DFT results

When Ca₂CdO₃ (space group #12) is calculated with HSE06, the calculated least direct gap is 4.27 eV and the calculated band gap with spin-orbit coupling is 4.00 eV.

We ran r2SCAN on NaBC₇ (space group #6) and found that its bulk modulus is 112 GPa.

We ran LDA on La₂Pt₆Si (space group #99) and found that its formation energy is -0.99 eV per atom.

When the (10-14) face of ordered Zr₀.₅Ti₀.₅N (space group #166) is calculated with PBEsol, the work function is 2.59 eV.

We ran optB86b-vdW on CsLiAl₄Sb₂Te₄ (space group #1) and found that its volume is 31.8 Å³ per atom.

When Ni₅Zn₃Ga₂ (space group #65) is calculated with r2SCAN, the volume is 11.7 Å³ per atom.

We ran r2SCAN on Os₂B₃ (space group #194) and found that its formation energy is -0.27 eV per atom.

When MgTc2O8 (space group P-3m1) is calculated with r2SCAN, the calculated least direct gap is 3.70 eV.

We ran r2SCAN on Mg₃WN₄ (space group #217) and found that its net magnetic moment is 0.00 μB per atom.

When NaLi2Sr8Cu2Si4Cl5 (space group R-3m) is calculated with HSEsol, the calculated band gap is 0.35 eV.

When the (210) face of CaHfTeO₆ (space group #33) is calculated with r2SCAN, the surface energy is 1.24 J/m².

When AgCu2VTe4 (space group P-42m) is calculated with HSE06, the calculated least direct gap is 1.31 eV and the calculated band gap with spin-orbit coupling is 1.06 eV.

When Hf₃O₃N₂ (space group #63) (start: r²SCAN) is calculated with G₀W₀@r²SCAN, the least direct gap by G0W0 from r2SCAN is 5.18 eV and the excess of the least direct gap over the band gap by G0W0 from r2SCAN is 0.18 eV.

When the (001) face of LiSr₂₃Zr₄O₃₂ (space group #8) is calculated with r2SCAN, the surface energy is 0.62 J/m².

When Ge3I4Br2 (space group P-3m1) is calculated with r²SCAN+D4, the volume is 34.1 Å³ per atom.

We ran r²SCAN+rVV10 on In₁₉As₁₄Te₇ (space group #157) (remark: with most of the surface rearranged) and found that its flatness of the equilibrium shape is 1.55, its mean surface energy of the equilibrium shape is 0.42 J/m² and its formation energy of a 5 nm particle is -0.222 eV per atom.

When the (0001) face of In₂PbP₂ (space group #194) is calculated with r²SCAN+rVV10, the surface energy is 0.62 J/m².

We ran r²SCAN, without spin-orbit coupling, over all directions on Ba₆In₂O₉ (space group #87) and found that its mean electron effective mass is 0.43 electron masses.

We ran r²SCAN+rVV10 on rocksalt ScN and found that its volume is 11.3 Å³ per atom. Measurements on ScN (Fm-3m) find a volume of 10.94 Å³/atom (diffraction).

We ran PBEsol on Pt₄Al (space group #83) and found that its density is 18.28 g/cm³, its energy above competing phases is 29 meV/atom and its states at Fermi level is 0.92 per eV per atom.

When the (10-2) face of BaVO₂(PO₄) (space group #14) is calculated with r2SCAN, the surface energy is 0.48 J/m².

We ran HSE06 on Cd₂O(CO₃) (space group #62) and found that its calculated least direct gap is 3.16 eV and its calculated band gap with spin-orbit coupling is 3.16 eV.

We ran DD-r²SCANH with spin-orbit coupling on Ba₂ZrTiS₆ (space group #7) and found that its calculated band gap is 1.35 eV.

When LiInGeSe₄ (space group #82) is calculated with r²SCAN+rVV10, the calculated band gap is 2.32 eV.